crystal; symmetry; case; experiment; functional; remark; result
K2AcLaS4; P2/m; -; -; HSE06 hybrid DFT; -; "calculated largest gap near EF 3.629 eV; calculated HOMO-LUMO energy gap ΔEHL 3.629 eV"
HfTiSi; #62; (010)-oriented surface, film 7.3 angstroms in thickness; -; r2SCAN meta-GGA; -; surface energy 2.30 J/m2
ordered Ga₀.₂Al₀.₈P₀.₂Sb₀.₈; #44; (100)-oriented surface, film 4.3 angstroms in thickness; -; WC; doubtful: it includes the strain energy of another functional's geometry; surface energy 0.56 J/m2
TaCrAlC; #187; (11-20)-oriented surface, film 7.4 angstroms in thickness; -; HSE06 hybrid DFT; -; calculated Eg 0.00 eV
CdSnAsSb; R3m; Li substituting for Cd, 1 in 7; -; GGA-PBEsol; -; substitutional energy -0.15 eV
Sr3CuPtO6; C2/c; -; -; optPBE-vdW; not the ground state; maximum local spin moment 0.539 μ_B
Zr₂N₂O; #139; neutral Zr self-interstitial, cell size N_atoms = 25; -; HISS; doubtful: the moment doesn't fit the electron count, so bands are partly filled on this k-mesh; "calculated largest gap near EF 2.158 eV; calculated HOMO-LUMO energy gap ΔEHL 0.000 eV; M_tot per cell 1.5 μ_B; maximum local spin moment 0.452 μ_B"
Cr₃Al₄; #139; (100)-oriented surface, film 6.0 angstroms in thickness; -; PET-OMat-S (machine-learned potential); -; surface energy 2.06 J/m2
NbAuAl; #194; (11-20)-oriented surface, film 8.8 angstroms in thickness; -; GGA-PBEsol; -; N(E) within ~0.2 eV of EF 0.738 states/eV per atom
Zn₂ZrF₈; #12; -; -; HSE06 hybrid DFT; -; "lattice parameter along the a axis 9.486 angstrom; length of lattice vector b 7.026 angstrom; unit-cell edge length c 4.316 angstrom; density 4.323 g/cc; mean distance to the closest neighbouring atom 1.999 angstrom; ∠(a, c) of the conventional cell 92.82 deg"
Pd₅Si; #63; neutral missing Pd atom (next to 2 Si), Pd-rich case, periodic cell with 36 atoms; -; MACE-MPA-0 (machine-learned potential); -; defect formation energy 1.43 eV
Mg₈Pd₂Sn₃; #65; neutral missing Mg atom (9-fold site), cell size N_atoms = 26; -; HSE06 hybrid DFT; -; N(E) within ~0.4 eV of EF 0.299 states/eV per atom
WSTe; -; neutral missing W atom (12-fold site) in a sheet, relative to the pure elements, supercell of 36 atoms; -; DFT-LDA; doubtful: it includes the strain energy of another functional's geometry; defect formation energy 4.17 eV
Hf₆Zr₂C₃N₅; #8; -; -; r²SCAN+D3(BJ); -; N(E) within ~0.4 eV of EF 0.237 states/eV per atom
TaCoNiSi₃; #160; -; -; GGA-PBEsol; -; bulk elastic modulus 189 GPa
HfZn₂Ga₂; #63; -; -; GGA-PBEsol; -; "N(E) within ~0.2 eV of EF 0.321 states/eV per atom; VRH shear modulus G 70.71 GPa; modulus of elasticity (Hill average) 175.0 GPa; ν_VRH 0.237; longitudinal sound speed in the polycrystalline material 4.662 km/s; aggregate shear-wave velocity VS 2.736 km/s"
ordered Cd₀.₂Hg₀.₆Zn₀.₂Te; #44; (100)-oriented surface, film 4.5 angstroms in thickness; -; PET-OMAD-S+D3(BJ) (machine-learned potential); -; surface energy 0.39 J/m2
wurtzite GaP; #186; -; GaP (P63mc): band gap = 2.19 eV (nanostructure, film, 10 K, photoluminescence excitation); r2SCAN meta-GGA; -; "calculated largest gap near EF 1.741 eV; calculated HOMO-LUMO energy gap ΔEHL 1.741 eV"
Hf₆GaBi₂; #189; neutral missing Hf atom (11-fold site), cell size N_atoms = 27; -; r²SCAN+SOC; -; N(E) within ~0.4 eV of EF 0.504 states/eV per atom
ordered CuGa₀.₅Al₀.₅S₂; #121; Cl-for-S substitution, sublattice concentration 1/16; -; HSE06 hybrid DFT; -; calculated HOMO-LUMO energy gap ΔEHL 0.000 eV
MgRh₂PdB; #123; neutral Rh on the Mg site, cell size N_atoms = 30; -; HSE03; -; N(E) within ~0.4 eV of EF 0.545 states/eV per atom
BaSr3Sb2O; I4mm; (100) surface, 12.4 Å film; -; DFT-LDA; -; calculated Eg 0.00 eV
KDP-type H₆AsNO₄; -; P-for-N substitution, sublattice concentration 1/4; -; r2SCAN meta-GGA; -; "lattice parameter along the a axis 7.770 angstrom; unit-cell edge length c 7.904 angstrom; average distance from the dopant site to its 4 nearest neighbors 1.407 angstrom; atomic volume change ΔΩ/Ω0 6.403 %"
Zr₃Ti₃SiAs₂; #189; (10-10)-oriented surface, film 6.0 angstroms in thickness; -; GGA-PBEsol; -; N(E) within ~0.2 eV of EF 1.230 states/eV per atom